Computed values

1. TbP5 in No. 11: hybrid DFT (HSE06) volume per atom 20.3 Å³/atom
2. C15 YIr2: r²SCAN+rVV10 volume per atom 17.7 Å³/atom; vs expt.: volume = 17.75 Å³/atom (diffraction)
3. SmAgSi in No. 189: DFT (r2SCAN) volume per atom 20.9 Å³/atom
4. GaCrSbO6 in No. 102: r²SCAN+U volume per atom 10.3 Å³/atom